Calculated properties

crystal	space group	system	method	result	lab value
NiAs-type MgTe	-	-	r2SCAN+rVV10	volume 26 Å³/atom	MgTe (P63mc): volume = 33.00 Å³/atom (diffraction)
M-type LuTaO<sub>4</sub>	#15	start: r²SCAN	G0W0@r2SCAN	least direct gap by G0W0 from r2SCAN 6.49 eV; excess of the least direct gap over the band gap by G0W0 from r2SCAN 0.14 eV	-
orthorhombic Sr-In compound SrIn	#43	(010) surface	r2SCAN	adsorption energy of whole H2O in r2SCAN -0.86 eV	-
tetragonal Ag<sub>2</sub>InBS<sub>4</sub>	#82	-	r2SCAN+rVV10	volume 20 Å³/atom	-
hexagonal ZnIn<sub>2</sub>S<sub>4</sub>	#186	-	r2SCAN+rVV10	density 4.42 g/cm³; energy above competing phases 79 meV/atom; cohesive energy 3.51 eV/atom	ZnIn2S4 ((III)a layered polytype, R3m): density = 4.38 g/cm³
tetragonal Pt-Al-Sn compound Pt<sub>6</sub>AlSn	#123	(112) surface	r2SCAN	work function 5.2 eV	-
hexagonal SrAl<sub>2</sub>O<sub>4</sub>	#173	-	HSE06	theoretical least direct gap 5.83 eV	SrAl2O4 (P21): optical gap = 6.5 eV (onset of fundamental absorption in VUV spectra)
tetragonal yttrium scandium oxide (Y<sub>2</sub>Sc<sub>6</sub>O)	#139	-	r2SCAN	volume 24 Å³/atom	-
monoclinic rubidium thorium oxide (Rb<sub>4</sub>ThO<sub>4</sub>)	#12	(101) surface	r2SCAN	surface energy 0.2 J/m2	-
strontianite (SrCO<sub>3</sub>)	#62	-	r2SCAN	density 3.80 g/cm³; energy above competing phases -453 meV/atom; cohesive energy 6.03 eV/atom	density = 3.7 g/cm³ (strontianite)
orthorhombic indium aluminum phosphide (In<sub>2</sub>AlP<sub>3</sub>)	#44	-	r2SCAN+rVV10	net magnetic moment 0.0 μB/atom	-
cubic magnesium vanadium oxide (Mg<sub>6</sub>VO<sub>8</sub>)	#225	-	r2SCAN+U	formation energy -2.9 eV/atom	-